Computed values

- Rh3SnB [I4/mcm]: r²SCAN net magnetization 0.00 Bohr magnetons per atom
- Ba3Sn2S7 [P21/c, No. 14]: r2SCAN+rVV10 volume 28.8 Å³/atom; vs observed: volume 28.70 Å³/atom (diffraction)